{"compound": "La₃CaAs₃", "space_group": "#161", "method": "r2SCAN", "volume [Å³ per atom]": 27.7}
{"compound": "Sm2ZrN3", "space_group": "C2/m", "method": "PBE", "volume [Å³ per atom]": 14.6}
{"compound": "Fe₂Cs₃Cl₇F₂", "space_group": "#5", "method": "r²SCAN+U+rVV10", "magnetic moment [μB per atom]": 0.00}
{"compound": "KNaAu2O4", "space_group": "P-1", "method": "r²SCAN+rVV10", "magnetic moment [μB per atom]": 0.00}
{"compound": "BiPbTlF₆", "space_group": "#174", "method": "G0W0 with spin-orbit coupling", "calculated band gap [eV]": 5.55}
{"compound": "Au₂LaSrSi₂", "space_group": "#187", "system": "no spin", "method": "r2SCAN", "bulk modulus [GPa]": 79}
{"compound": "cotunnite-type ZrO₂", "space_group": "#62", "method": "r2SCAN", "shear modulus [GPa]": 99, "Young's modulus [GPa]": 260, "observed": "ZrO2 (P21/c): Young's modulus 244 GPa (powder, compiled measurements extrapolated to zero porosity); ZrO2 (phase not stated): shear modulus 95 GPa (ceramic, 298 K, dense, CaO-stabilised)"}
{"compound": "chalcopyrite MgGeAs₂", "method": "r²SCANh", "volume [Å³ per atom]": 24.5}
{"compound": "AgPO₃", "space_group": "#119", "method": "PBE", "magnetic moment [μB per atom]": 0.00}
{"compound": "RbNbCl3", "space_group": "P63/mmc", "method": "r²SCAN+rVV10", "largest atomic moment [μB]": 1.46, "magnetisation [T]": 0.00}
{"compound": "Sm2O3", "space_group": "R-3c", "method": "HSE06", "remark": "4f levels left out", "calculated band gap [eV]": 5.41, "observed": "Sm2O3 (phase not stated): band gap 5.0 eV"}
{"compound": "CuK₃C₄", "space_group": "#55", "method": "HSE06", "calculated least direct gap [eV]": 3.63}
{"compound": "V₂TiC₃", "space_group": "#139", "method": "r2SCAN", "formation energy [eV per atom]": -0.67}
{"compound": "Cd3As2", "space_group": "I-42d", "method": "r²SCAN+rVV10", "shear modulus [GPa]": 20, "Young's modulus [GPa]": 53, "observed": "Cd3As2 (I41/acd): Young's modulus 49 GPa (polycrystal, ultrasonic wave velocities)"}
{"compound": "NaMnCl3", "space_group": "I-4", "method": "r²SCAN+U", "calculated band gap [eV]": 3.22}
{"compound": "Cr₂CsF₆", "space_group": "#19", "method": "r²SCAN+U", "formation energy [eV per atom]": -2.95}
{"compound": "AlSrSiN₃", "space_group": "#9", "method": "r2SCAN", "formation energy [eV per atom]": -1.47}
{"compound": "VNCl", "space_group": "Pmmn", "method": "r²SCAN+rVV10", "density [g/cm³]": 3.60, "energy above competing phases [meV/atom]": 110, "cohesive energy [eV/atom]": 4.96, "states at Fermi level [per eV per atom]": 0.27}
{"compound": "Cs2CaTa2O7", "space_group": "I4/mmm", "method": "r²SCAN+rVV10", "density [g/cm³]": 6.88, "energy above competing phases [meV/atom]": 10, "cohesive energy [eV/atom]": 6.35}
{"compound": "Sr2BeN2", "space_group": "R-3m", "method": "r2SCAN", "magnetic moment [μB per atom]": 0.00}
{"compound": "CoMnCaB₆", "space_group": "#44", "method": "r2SCAN", "shear modulus [GPa]": 153.9, "Young's modulus [GPa]": 366}
{"compound": "BiLu₂O₄I", "space_group": "#129", "method": "PBE", "volume [Å³ per atom]": 18.0}
{"compound": "Ru₃Nb₂Si₂", "space_group": "#160", "method": "r2SCAN", "calculated band gap [eV]": 0.24}
{"compound": "TiMnI₂Cl₂", "space_group": "#164", "method": "HSE06", "volume [Å³ per atom]": 32.0}